Computed values

Within DFT (PBEsol), MnSbO$_3$ (R3m, No. 160) is found to have a volume of 12.5 Å³ per atom.
Sc$_2$TaNbN$_4$ (P$\bar{6}$m2, No. 187) (P$\bar{6}$m2 chemical order, 40% hetero-pairs) was studied in PET-OMAD-S (machine-learned potential), where its volume equals 10.6 Å³ per atom.
Within GFN1-xTB (tight binding), Pb$_3$SeTe$_2$ (P$\bar{3}$m1, No. 164) (1 GPa) is found to have a volume of 28.3 Å³ per atom.
Within EAM (force field), Fe$_2$CoPd$_2$Ni$_3$ (Pmm2, No. 25) is found to have a volume of 12.2 Å³ per atom.
Within SevenNet-0 (machine-learned potential), Ge$_3$Si$_5$ (Pmm2, No. 25) (+4.5% isotropic strain within the (001) plane) is found to have a volume of 22.5 Å³ per atom.
Within PET-OMat-S (machine-learned potential), La2YTi3O9 (P-3m1) is found to have a volume of 12.2 Å³ per atom.
Within PET-OMat-S (machine-learned potential), InPGe (P6$_3$/mmc, No. 194) (remark: doubtful: it relaxed to a cell whose proportions differ from the given one's by over 8%) is found to have a volume of 23.0 Å³ per atom.
Within DFT (PBE), BaPd$_2$SbBi (Pmm2, No. 25) (+1.2% isotropic strain within the (001) plane) is found to have a volume of 26.3 Å³ per atom.
Ba$_2$PrSbO$_6$ (Fm$\bar{3}$m, No. 225) was studied in DFT (PBEsol), where its volume equals 15.6 Å³ per atom.
Within DFT (PBEsol), niggliite (PtSn) (-2% [1$\bar{1}$00] uniaxial strain) is found to have a volume of 19.9 Å³ per atom. As measured, unstrained PtSn (P63/mmc) has a volume of 19.81 Å³/atom (diffraction).
macedonite (PbTiO$_3$) was studied in r2SCAN+rVV10, where its volume equals 12.6 Å³ per atom. As measured, PbTiO3 (P4mm) has a volume of 12.67 Å³/atom (158 K, diffraction).
FePtPdNi (Pmm2, No. 25) was studied in MACE-MPA-0 (machine-learned potential), where its volume equals 13.8 Å³ per atom.
RuCo$_2$NiSi$_8$ (Cm, No. 8) (4 GPa) was studied in GFN1-xTB (tight binding), where its volume equals 14.3 Å³ per atom.
Within DFT (PBEsol), ScNbO$_4$ (P$\bar{4}$m2, No. 115) is found to have a volume of 10.4 Å³ per atom.
Within PET-MAD-S 1.6 (machine-learned potential), W$_2$Mo (P$\bar{3}$m1, No. 164) (+1.5% isotropic strain within the (0001) plane) is found to have a volume of 16.2 Å³ per atom.
Hg$_2$Mg$_2$S$_3$Se (P3m1, No. 156) was studied in DFT (PBE), where its volume equals 25.9 Å³ per atom.
WO$_3$ (P$\bar{4}$2$_1$m, No. 113) (+0.5% [110] uniaxial strain) was studied in DFT (PBEsol), where its volume equals 13.9 Å³ per atom. When unstrained WO3 (P21/c) is measured, the volume is 13.22 Å³/atom (diffraction).
Within DFT (PBEsol), GaN (P6$_3$/mmc, No. 194) is found to have a volume of 9.6 Å³ per atom. Measurements on GaN (P63mc) find a volume of 11.52 Å³/atom (diffraction).
Within DFT (PBEsol), SnGe$_5$ (Imm2, No. 44) is found to have a volume of 24.7 Å³ per atom.
Within DFT (PBE), rutile ZnF$_2$ is found to have a volume of 12.2 Å³ per atom. When it is measured, the volume is 11.56 Å³/atom (diffraction).
GaAlN$_2$ (P3m1, No. 156) was studied in DFT (PBE), where its volume equals 11.3 Å³ per atom.
Within MACE-MPA-0 (machine-learned potential), Hf$_2$ZrTiO$_8$ (Pmm2, No. 25) is found to have a volume of 11.2 Å³ per atom.
Mg2AsBr (R3m) (at 8 GPa) was studied in DFT (PBE), where its volume equals 23.8 Å³ per atom.
Within r2SCAN meta-GGA, SnSi4Ge5 (I-4) (-1% uniaxial strain along [100]) is found to have a volume of 22.4 Å³ per atom.
Within DFT (PBEsol), Mo2Ti3N5 (I4/mmm) is found to have a volume of 9.5 Å³ per atom.
SrVSb$_2$ (I4/mmm, No. 139) (+0.5% isotropic strain within the (110) plane) was studied in DFT (PBEsol), where its volume equals 26.1 Å³ per atom.
Within r2SCAN+D3(BJ), InGaAl2N4 (P-42m) ((001) plane strained biaxially by -0.5%) is found to have a volume of 11.8 Å³ per atom.
YFe$_5$Al$_7$ (Imm2, No. 44) was studied in DFT (PBE), where its volume equals 14.4 Å³ per atom.
Within PET-OMat-S (machine-learned potential), RuCoNi$_2$Al$_4$ (R$\bar{3}$m, No. 166) (+1.6% isotropic strain within the (0001) plane) is found to have a volume of 12.6 Å³ per atom.
Cr$_3$Si (Pm$\bar{3}$n, No. 223) (-2% isotropic strain within the (110) plane) was studied in DFT (PBEsol), where its volume equals 10.8 Å³ per atom. In experiments on unstrained Cr3Si (Pm-3n), the volume is 11.81 Å³/atom (diffraction).
wurtzite ZnS (P63mc) was studied in DFT (PBEsol), where its volume equals 19.3 Å³ per atom. Experiment gives it a volume of 19.81 Å³/atom (diffraction).
Nd$_2$V$_2$O$_7$ (Fd$\bar{3}$m, No. 227) (-3% isotropic strain within the (001) plane) was studied in PET-OMat-S (machine-learned potential), where its volume equals 12.1 Å³ per atom.